Task: estimate the DFT (PBEsol) result for SrNiSnN (P4/nmm) (remark: without LO-TO splitting).
Answer: highest optical phonon frequency at Γ 638 cm⁻¹

Task: estimate the DFT (PBEsol) result for ordered Ba2ZnSb0.5As0.5Bi (Cm) (remark: without LO-TO splitting).
Answer: highest optical phonon frequency at Γ 205 cm⁻¹

Q: What does HSEsol give for bismuth vanadium oxide (BiVO4) (I4_1/a) (same cell size and shape as YVO4) (remark: without LO-TO splitting)?
A: The highest optical phonon frequency at Γ is 900 cm⁻¹.
When unstrained BiVO4 (C2/c) is measured, the highest zone-centre phonon is 831 cm⁻¹ (295 K, Raman scattering).

Task: estimate the MACE-MPA-0 (machine-learned potential) result for cesium potassium gold fluoride (Cs2KAuF6) (Fm-3m) (remark: without LO-TO splitting).
Answer: highest optical phonon frequency at Γ 457 cm⁻¹

Task: estimate the DFT (PBEsol) result for lanthanum tin nitride (LaSnN) (P4/nmm) (remark: without LO-TO splitting).
Answer: highest optical phonon frequency at Γ 493 cm⁻¹

Task: estimate the SevenNet-l3i5 (machine-learned potential) result for intermetallic MnAl2 (P6/mmm) (remark: not the ground state; without LO-TO splitting).
Answer: highest optical phonon frequency at Γ 472 cm⁻¹

Task: estimate the DFT (PBEsol) result for calcium gold oxide (Ca5Au2O8) (I4/mmm) (remark: without LO-TO splitting).
Answer: highest optical phonon frequency at Γ 624 cm⁻¹

Q: What does r2SCAN meta-GGA give for InGa2NAs2 (Imm2) (+3.38% shear strain between [100] and [001]) (remark: without LO-TO splitting)?
A: The highest optical phonon frequency at Γ is 444 cm⁻¹.

Task: estimate the DFT (PBEsol) result for Cs3SeO4F (P-43m) (remark: doubtful: two programs disagree under PBEsol; without LO-TO splitting).
Answer: highest optical phonon frequency at Γ 818 cm⁻¹

Q: What does HSE06 hybrid DFT give for barium lanthanum tantalum oxide (Ba2LaTaO6) (R-3) (remark: without LO-TO splitting)?
A: The highest optical phonon frequency at Γ is 795 cm⁻¹.

Task: estimate the DFT (PBEsol) result for wurtzite ZnS (P63mc) (+2.25% shear strain between [0001] and [1-100]) (remark: without LO-TO splitting).
Answer: highest optical phonon frequency at Γ 337 cm⁻¹
Measurements on unstrained ZnS (F-43m) find a highest zone-centre phonon of 277 cm⁻¹ (Raman scattering at room temperature).

Task: estimate the DFT (PBEsol) result for Au3VSSe3 (R3m) (same cell size and shape as Ag3VSSe3) (remark: without LO-TO splitting).
Answer: highest optical phonon frequency at Γ 367 cm⁻¹